First-principles data

monoclinic KCr<sub>5</sub>Te<sub>8</sub> (C2/m) by DFT-r2SCAN → largest atomic magnetic moment 3.23 μB, volume magnetization μ<sub>0M</sub> 0.45 T, spin polarization ratio at the Fermi energy (absolute value) 99 %, ferromagnetic stabilization energy relative to the lowest competing magnetic order 13 meV per magnetic atom
orthorhombic Ag2 Al5 Ce1 (Immm) by DFT-r2SCAN (remark: the magnetic order is undecided) → largest atomic magnetic moment 1.06 μB, volume magnetization μ<sub>0M</sub> 0.09 T, spin polarization ratio at the Fermi energy (absolute value) 4 %, ferromagnetic stabilization energy relative to the lowest competing magnetic order 3 meV per magnetic atom
VTcBr6 (P-31m) by r2SCAN+U+rVV10 → largest atomic magnetic moment 2.30 μB, volume magnetization μ<sub>0M</sub> 0.00 T, ferromagnetic stabilization energy relative to the lowest competing magnetic order -126 meV per magnetic atom
triclinic Ca<sub>3</sub>Pb<sub>3</sub>Ir<sub>2</sub>O<sub>12</sub> (P1) by DFT-r2SCAN → largest atomic magnetic moment 0.97 μB, volume magnetization μ<sub>0M</sub> 0.00 T, spin polarization ratio at the Fermi energy (absolute value) 4 %
orthorhombic YTiSi (Pnma) by DFT-PBE → largest atomic magnetic moment 0.61 μB, volume magnetization μ<sub>0M</sub> 0.21 T, spin polarization ratio at the Fermi energy (absolute value) 12 %, ferromagnetic stabilization energy relative to the lowest competing magnetic order 6 meV per magnetic atom
rhombohedral ZnMn<sub>4</sub>S<sub>5</sub> (R3m) by r2SCAN+rVV10 → largest atomic magnetic moment 4.10 μB, volume magnetization μ<sub>0M</sub> 0.00 T, ferromagnetic stabilization energy relative to the lowest competing magnetic order -189 meV per magnetic atom
tetragonal OsOF<sub>3</sub> (P4<sub>2</sub>/mnm) by r2SCAN+rVV10 → largest atomic magnetic moment 0.97 μB, volume magnetization μ<sub>0M</sub> 0.00 T, ferromagnetic stabilization energy relative to the lowest competing magnetic order -177 meV per magnetic atom
elpasolite-type (NH<sub>4</sub>)<sub>2</sub>NaCrF<sub>6</sub> by DFT-r2SCAN → largest atomic magnetic moment 2.38 μB, volume magnetization μ<sub>0M</sub> 0.23 T, ferromagnetic stabilization energy relative to the lowest competing magnetic order 0.0 meV per magnetic atom
tetragonal LaCrN<sub>2</sub> (P4/nmm) by DFT-r2SCAN → largest atomic magnetic moment 2.24 μB, volume magnetization μ<sub>0M</sub> 0.00 T, spin polarization ratio at the Fermi energy (absolute value) 0.0 %, ferromagnetic stabilization energy relative to the lowest competing magnetic order -8.6 meV per magnetic atom
triclinic K<sub>3</sub>BaRhO<sub>5</sub> (P1) by DFT-r2SCAN → largest atomic magnetic moment 0.89 μB, volume magnetization μ<sub>0M</sub> 0.00 T, ferromagnetic stabilization energy relative to the lowest competing magnetic order -4 meV per magnetic atom
monoclinic NiSnO<sub>2</sub>(OH)<sub>2</sub> (Pc) by r2SCAN+rVV10 → largest atomic magnetic moment 1.65 μB, volume magnetization μ<sub>0M</sub> 0.00 T, ferromagnetic stabilization energy relative to the lowest competing magnetic order -5 meV per magnetic atom
hexagonal LuFe<sub>6</sub>Ge<sub>6</sub> (P6/mmm) by DFT-PBE → largest atomic magnetic moment 1.88 μB, volume magnetization μ<sub>0M</sub> 0.00 T, spin polarization ratio at the Fermi energy (absolute value) 0.0 %, ferromagnetic stabilization energy relative to the lowest competing magnetic order -21 meV per magnetic atom; vs experiment: ordered moment = 1.45 μB (powder, for Fe, 295 K, neutron diffraction)
orthorhombic Ni<sub>2</sub>SiO<sub>4</sub> (Cmmm) by r2SCAN+U → largest atomic magnetic moment 1.66 μB, volume magnetization μ<sub>0M</sub> 0.00 T, ferromagnetic stabilization energy relative to the lowest competing magnetic order -89 meV per magnetic atom; vs experiment: Ni2SiO4 (Pnma): ordered moment = 2.08 μB (for Ni, 2 K, neutron powder diffraction)
tetragonal Fe<sub>7</sub>As (I4/mmm) by DFT-r2SCAN → largest atomic magnetic moment 2.86 μB, volume magnetization μ<sub>0M</sub> 2.25 T, spin polarization ratio at the Fermi energy (absolute value) 37 %, ferromagnetic stabilization energy relative to the lowest competing magnetic order 124 meV per magnetic atom
calcite-type FeBO<sub>3</sub> by r2SCAN+rVV10 → largest atomic magnetic moment 3.93 μB, volume magnetization μ<sub>0M</sub> 0.00 T, ferromagnetic stabilization energy relative to the lowest competing magnetic order -170 meV per magnetic atom; vs experiment: ordered moment = 4.7 μB (for Fe, 77 K), saturation magnetisation = 0.0115 T (300 K, weak net magnetisation of antiferromagnet)
L10 MnIr (P4/mmm) by DFT-PBE → largest atomic magnetic moment 2.79 μB, volume magnetization μ<sub>0M</sub> 0.00 T, spin polarization ratio at the Fermi energy (absolute value) 0.0 %, ferromagnetic stabilization energy relative to the lowest competing magnetic order -377 meV per magnetic atom
alpha-MnAs (P6<sub>3</sub>/mmc) by DFT-r2SCAN → largest atomic magnetic moment 3.73 μB, volume magnetization μ<sub>0M</sub> 1.23 T, spin polarization ratio at the Fermi energy (absolute value) 7 %, ferromagnetic stabilization energy relative to the lowest competing magnetic order 58 meV per magnetic atom; vs experiment: ordered moment = 3.3 μB (for Mn, 4 K, neutron diffraction), saturation magnetisation = 1.09 T (low temperature, T to 0 K)
tetragonal Ti<sub>2</sub>FeCoSb<sub>2</sub> (P-4m2) by DFT-PBE → largest atomic magnetic moment 1.05 μB, volume magnetization μ<sub>0M</sub> 0.10 T, spin polarization ratio at the Fermi energy (absolute value) 72 %, ferromagnetic stabilization energy relative to the lowest competing magnetic order 6 meV per magnetic atom
YFeCo (Imma) by DFT-r2SCAN → largest atomic magnetic moment 2.71 μB, volume magnetization μ<sub>0M</sub> 0.75 T, spin polarization ratio at the Fermi energy (absolute value) 40 %
tetragonal La<sub>2</sub>ReO<sub>6</sub> (I4/mmm) by DFT-PBE → largest atomic magnetic moment 0.12 μB, volume magnetization μ<sub>0M</sub> 0.03 T, spin polarization ratio at the Fermi energy (absolute value) 47 %, ferromagnetic stabilization energy relative to the lowest competing magnetic order 0.1 meV per magnetic atom
cubic Zr<sub>2</sub>AgCd (Fm-3m) by DFT-PBE → largest atomic magnetic moment 0.14 μB, volume magnetization μ<sub>0M</sub> 0.07 T, spin polarization ratio at the Fermi energy (absolute value) 34 %, ferromagnetic stabilization energy relative to the lowest competing magnetic order 1 meV per magnetic atom
trigonal EuB<sub>2</sub>O<sub>3</sub>F<sub>2</sub> (P321) by HSE06+D3 → largest atomic magnetic moment 6.84 μB, volume magnetization μ<sub>0M</sub> 1.06 T, ferromagnetic stabilization energy relative to the lowest competing magnetic order 0.0 meV per magnetic atom
ZnCoSe2 (P-4m2) by DFT-r2SCAN → largest atomic magnetic moment 2.30 μB, volume magnetization μ<sub>0M</sub> 0.00 T, ferromagnetic stabilization energy relative to the lowest competing magnetic order -147 meV per magnetic atom
tetragonal HfFe<sub>8</sub>Al<sub>4</sub> (I4/mmm) by DFT-r2SCAN → largest atomic magnetic moment 2.80 μB, volume magnetization μ<sub>0M</sub> 1.25 T, spin polarization ratio at the Fermi energy (absolute value) 32 %, ferromagnetic stabilization energy relative to the lowest competing magnetic order 93 meV per magnetic atom